First-principles data

With r²SCAN+U, we obtain for BaFeF₅ [P2₁/c] a shear modulus μ of 22.7 GPa, a Young's modulus of 59.9 GPa, a Poisson's coefficient ν of 0.32, a ρ of 4.46 g/cm3, a bulk modulus −V(∂P/∂V) of 54.1 GPa and an A_U of 1.6. In the lab, BaFeF5 (phase not stated) shows a density of 4.49 g/cm³ (tetragonal, directly measured density).
With r²SCAN+U, we obtain for Ba₂CeFeO₆ [Fm3̄m] an average Bader volume of Ba of 22.4 Å³, an average Bader volume of Ce of 14.6 Å³, an average Bader volume of Fe of 7.1 Å³ and an average Bader volume of O of 13.3 Å³.
Calculations on Mg₂Co₅ZnB₂ [P4/mbm] with r2SCAN meta-GGA yield a ⟨q_Bader⟩(Mg) of 1.61 e, a ⟨q_Bader⟩(Co) of -0.41 e, a ⟨q_Bader⟩(Zn) of -0.09 e and a ⟨q_Bader⟩(B) of -0.53 e.
With r²SCAN+rVV10, we obtain for AlHSe [Pnnm] an E_f of -0.56 eV/atom.
With HSE06 hybrid DFT, we obtain for C10H12F6NO2P [P-1] a calculated E_g^dir of 3.03 eV and a calculated E_g (with SOC) of 2.98 eV.
Calculations on Ba2ScAg3Bi4 [P-4m2] with r²SCAN+rVV10 yield a magnetic moment of 0.05 μB per atom.
With r²SCAN+U, we obtain for AgNiAuO₄ [Imma] an abs(m_spin) on Ni (SOC) of 1.62 Bohr magnetons and a total spin moment (SOC included) of 1.71 μB per formula unit.
Calculations on Ta₄AuC₂S [P6̄m2] with r2SCAN meta-GGA yield an imaginary part of the dielectric constant due to interband transitions at 0.5 eV of 40, an imaginary part of the dielectric constant due to interband transitions at 0.75 eV of 55, an imaginary part of the dielectric constant due to interband transitions at 1 eV of 65, an imaginary part of the dielectric constant due to interband transitions at 1.25 eV of 45, an imaginary part of the dielectric constant due to interband transitions at 1.5 eV of 36 and an imaginary part of the dielectric constant due to interband transitions at 2 eV of 20.
Calculations on CoSb₂O₃Cl₂ [P1̄] with r²SCAN+U+rVV10 yield a magnetic moment of 0.00 μB per atom.
Calculations on MgAg₃Ga₇ [P3m1] with r2SCAN meta-GGA yield an imaginary part of the dielectric constant due to interband transitions at 3 eV of 8.1 and an imaginary part of the dielectric constant due to interband transitions at 5 eV of 2.7.
With r²SCAN+rVV10, we obtain for C₁₃H₁₁N₃O₂ [Cc] a nitrogen 2p occupation number per atom of 2.7 and a N 2p-band center vs. VBM (occupied states) of -6.10 eV.
With r²SCAN+rVV10, we obtain for Na₃Ag₃Sb₂ [R3̄m] an E_f of -0.30 eV/atom.
Calculations on FrYbCl₃ [Pm3̄m] with r²SCAN+rVV10 yield an energy above the convex hull of 0.0 meV/atom, a ρ of 5.35 g/cm3 and a formation enthalpy with spin-orbit coupling of -2.573 eV/atom.
With r2SCAN meta-GGA, we obtain for ZnGa₂Al₉ [P4/mmm] a single-crystal elastic constant C11 of 128 GPa, a single-crystal elastic constant C12 of 61.3 GPa, a single-crystal elastic constant C13 of 64.0 GPa, a single-crystal elastic constant C33 of 130 GPa, a single-crystal elastic constant C44 of 32.3 GPa and a single-crystal elastic constant C66 of 30.6 GPa.
Calculations on Ba₃Rh₇In₂ [R3̄m] with r2SCAN meta-GGA yield a principal EFG component V_zz at the In site of -19.7 ×10²¹ V/m², a η_Q(In) of 0.00, an absolute value of the nuclear quadrupole coupling constant of indium of 368 MHz and an In NQR frequency ν_NQR (highest line) of 61.3 MHz.
With r²SCAN+rVV10, we obtain for SbPoCl [P3m1] a density of states effective mass for electrons of 0.13 m0, a N_C (300 K) of 1.1e+18 cm^-3, an energy separation to the next conduction band of 0.98 eV, a m_h of 0.31 m0, a valence band DOS mass of 0.28 m0 and a N_V (300 K) of 3.8e+18 cm^-3.
Calculations on K₃Nd₃US₈ [R3̄m] with r²SCAN+rVV10 yield a size of the spin moment μ_S per uranium atom with spin-orbit interaction, neglecting 4f moments of 1.77 Bohr magnetons.
Calculations on La3Ga2Ge2 [C2/m] with r2SCAN meta-GGA yield an average Bader volume of La of 24.5 Å³, an average Bader volume of Ga of 22.6 Å³ and an average Bader volume of Ge of 31.5 Å³.
Calculations on C₈H₄CuN₂O₄ [Pnma] with r²SCAN+rVV10 yield a mean Cu spin magnetic moment including the spin polarization it induces of 1 Bohr magnetons.
Calculations on Ba₂BiInO₆ [Pn3̄] with r2SCAN meta-GGA yield an E_f of -2.14 eV/atom.
Calculations on Cu₂AlCrO₄ [P3̄m1] with r²SCAN+U yield an average Bader volume of Cu of 13.6 Å³, an average Bader volume of Al of 3.3 Å³, an average Bader volume of Cr of 7.4 Å³ and an average Bader volume of O of 11.3 Å³.
Calculations on Ba₂Au₄Zn₃In [P4̄m2] with r2SCAN meta-GGA yield a density of states at the Fermi energy of 0.45 per eV per atom.
With r²SCAN+rVV10, we obtain for CsRbPo4 [P4/mmm] an E_f of -0.63 eV/atom.
Calculations on Fr3InS3 [C2/m] with r²SCAN+rVV10 yield a principal EFG component V_zz at the In site of 10.9 ×10²¹ V/m², a η_Q(In) of 0.44, an absolute value of the nuclear quadrupole coupling constant of indium of 203 MHz and an In NQR frequency ν_NQR (highest line) of 33.2 MHz.
With r²SCAN+U+rVV10, we obtain for NaTl₃MnCl₆ [R3̄c] a Weiss temperature θ_W of -1.5 K.
With r²SCAN+U, we obtain for SrCr₂(P₂O₇)₂ [P1̄] a N_V (300 K) of 1.9e+20 cm^-3, an energy separation to the next valence band of the same spin of 0.05 eV and a splitting between the highest spin-up and highest spin-down valence states of 1.06 eV.
Calculations on LuAlO₃ [Cmcm] with r2SCAN meta-GGA yield an electron effective mass along the b axis of 0.39 m0, an electron effective mass along a of 0.39 m0 and a m_e* along c of 0.43 m0.
Calculations on C₁₀H₁₂S₃ [C2/m] with r²SCAN+rVV10 yield an average electron effective mass of 7.80 m0.
With r2SCAN meta-GGA, we obtain for SmZn₂Al₂ [I4/mmm] an E_f of -0.50 eV/atom.
Calculations on Cs₂Mn(SeO₄)₂·6H₂O Tutton's salt with r²SCAN+U yield a hole eff. mass (10° from a) of 28 m0.
Calculations on claudetite (As2O3) [P21/c] with r²SCAN+rVV10 yield a cell volume per atom of 15.3 Å3/atom. Experiment gives As2O3 (P21/c) a volume of 15.41 Å³/atom (diffraction).
With r2SCAN meta-GGA, we obtain for Sc₂Pt₃Ge₂ [Pbam] a density of states at the Fermi energy of 0.23 per eV per atom.